DFT results

crystal; symmetry; case; observed; theory; remark; result
Ta₂TiCo₉; R3m; -; -; MACE-MPA-0 (machine-learned potential); without LO-TO splitting; highest-frequency Γ mode without LO–TO splitting 264 1/cm
Sb₄S₃Se₂Te; P3m1; -; -; MACE-MPA-0+D3(BJ) (machine-learned potential); -; atomic volume 26.4 Å3/atom
Hf₂Ti₄AgSb; Pm; -; -; PET-OMat-S (machine-learned potential); -; atomic volume 18.7 Å3/atom
L12 Pt₃Sn; -; -; -; DFT-LDA; -; "electronic DOS in a window of about ±0.2 eV centered on the Fermi energy 0.308 states/eV per atom; average Fermi velocity 3.016 10⁵ m/s"
Pt2Si; I4/mmm; +1.2% biaxial strain in the (100) plane; unstrained Pt2Si (I4/mmm): volume 15.49 Å³/atom (diffraction); DFT (r2SCAN); -; atomic volume 15.6 Å3/atom
La4SbAs2Te; P2/m; -; -; r2SCAN+SOC; -; ΔH_f -1.81 eV per atom
CrRu₂Rh₆; C2/m; (001) plane strained biaxially by -1.2%; -; PBEsol+DMFT; -; "largest long-lived d-shell local moment in the paramagnetic state 0.400 μB; largest instantaneous d-shell moment m_inst 2.119 μB; quasiparticle mass renormalisation 1.235"
C₁₈H₈N₄O₂; C2/m; -; volume 10.04 Å³/atom (296 K, diffraction); r2SCAN+D3(BJ)-ATM; -; atomic volume 9.7 Å3/atom
Sr₂RuCuZn₆; C2/m; -; -; BEEF-vdW; doubtful: it includes the strain energy of another functional's geometry; ΔH_f -0.15 eV per atom
CuAlSSe; Cc; P1 order with 67% unlike pairs; -; DFT (r2SCAN); -; atomic volume 19.9 Å3/atom
TiNb₂Mn₃; P4/mmm; uniaxial [001] strain of +2.4%; -; PET-OMat-S (machine-learned potential); -; atomic volume 14.2 Å3/atom
bcc Ar; -; -; -; LDA+SOC; doubtful; hole conductivity effective mass (directional harmonic mean) 3.482 m_0
ordered PbSe₀.₅Te₀.₅; Pmn2₁; -; -; rev-vdW-DF2; -; atomic volume 32.1 Å3/atom
Ni₅Cu₂Au₂; Immm; -; -; DFT (PBEsol); -; maximum first-shell Ni–neighbour separation r_max 2.682 Å
Ti₅Al; Cmmm; +1.6% (001) biaxial strain, out-of-plane dimension fixed; -; EAM (force field); -; "E(ε) − E(0) 6.457 meV/atom; average in-plane stress (tensile positive) 3.615 GPa"
RhNiCu₂Al₄; Immm; -; -; hybrid DFT (HSE06); doubtful: it includes the strain energy of another functional's geometry; ΔH_f -0.64 eV per atom